At the r2SCAN level, inverse Heusler CoFe₂Ge shows a V/N of 12 Å3/atom.
According to r2SCAN, Ir2TiAl (I4/mmm) has a V/N of 14 Å3/atom.
At the r2SCAN level, KAsTeO₆ (P312) shows a V/N of 15 Å3/atom.
According to r²SCAN+U+rVV10, MgO (Fm-3m) has a V/N of 9 Å3/atom. In the lab, it shows a volume of 9.31 Å³/atom (296 K, diffraction).
According to r2SCAN, CoFe₆Ge (P4/mmm) has a V/N of 12 Å3/atom.
At the r2SCAN level, Sc₆TeO₁₂ (R3̄) shows a V/N of 11 Å3/atom.
At the PBE0 level, MgAl2O4 spinel (Fd-3m) shows a V/N of 9 Å3/atom. Measurements on it find a volume of 9.87 Å³/atom (diffraction).
At the r2SCAN level, InTiHfN (P3̄m1) shows a V/N of 16 Å3/atom.
At the HSE06 level, Zn2SiS4 (I-42m) shows a V/N of 21 Å3/atom.
According to r2SCAN, Y4NiMn3O12 (P-1) has a V/N of 11 Å3/atom.
According to r2SCAN, Al8Se (I4/mmm) has a V/N of 17 Å3/atom.
According to r2SCAN, Au₇Ir (Fm3̄m) has a V/N of 17 Å3/atom.
At the r2SCAN level, TiAu2 (I4/mmm) shows a V/N of 17 Å3/atom. As measured, it has a volume of 16.74 Å³/atom (diffraction).
According to r²SCAN+rVV10, SnAl₂MgAs₄ (I4̄2m) has a V/N of 25 Å3/atom.
According to r2SCAN, Y2Mn2O7 (Fd-3m) has a V/N of 11 Å3/atom. In experiments on Y2Mn2O7 (Fd-3m), the volume is 11.03 Å³/atom (diffraction).
At the r2SCAN level, Sn₂Ni₂La (I4/mmm) shows a V/N of 21 Å3/atom.
According to r2SCAN, In₅Ag₆Ca₃ (Immm) has a V/N of 23 Å3/atom.
At the r²SCAN+rVV10 level, MgCd2Se3 (Imm2) shows a V/N of 28 Å3/atom.
At the r²SCAN+rVV10 level, Sn₅Ag₆Sr₃ (Immm) shows a V/N of 24 Å3/atom.
At the r2SCAN level, A-type Tm₂SiO₅ shows a V/N of 12 Å3/atom. As measured, it has a volume of 12.20 Å³/atom (diffraction).
According to HSE06, W₂HoKO₈ (C2/c) has a V/N of 13 Å3/atom.
At the r2SCAN level, V₂C (P3̄m1) shows a V/N of 11 Å3/atom. As measured, V2C (Pbcn) has a volume of 10.99 Å³/atom (diffraction).
According to r2SCAN, Tl₇Hg₂ (P3̄m1) has a V/N of 29 Å3/atom.
At the r2SCAN level, Mo₄N₃ (I4/mmm) shows a V/N of 11 Å3/atom.
According to r2SCAN, α-SrSiO₃ (C2/c) has a V/N of 15 Å3/atom. As measured, it has a volume of 14.92 Å³/atom (293 K, diffraction).
At the HSE06 level, Ag₆BaO₄ (Pnna) shows a V/N of 18 Å3/atom. When it is measured, the volume is 17.40 Å³/atom (diffraction).
At the r2SCAN level, Pd₄Hf₃Si₄ (Immm) shows a V/N of 16 Å3/atom.
At the r²SCANh level, Rh2TeO6 (Pnnm) shows a V/N of 11 Å3/atom.
At the r²SCAN+rVV10 level, Bi₂Au₂Ce₃Sb (P6₃/mmc) shows a V/N of 29 Å3/atom.
According to r²SCAN+rVV10, sinnerite (Cu₆As₄S₉) has a V/N of 19 Å3/atom. Experiment gives it a volume of 19.20 Å³/atom (diffraction).
At the r²SCAN+U level, Ca₂CuP₂O₈ (P1̄) shows a V/N of 13 Å3/atom.
According to r2SCAN, C15 LaNi2 (Fd-3m) has a V/N of 16 Å3/atom. In experiments on it, the volume is 16.29 Å³/atom (diffraction).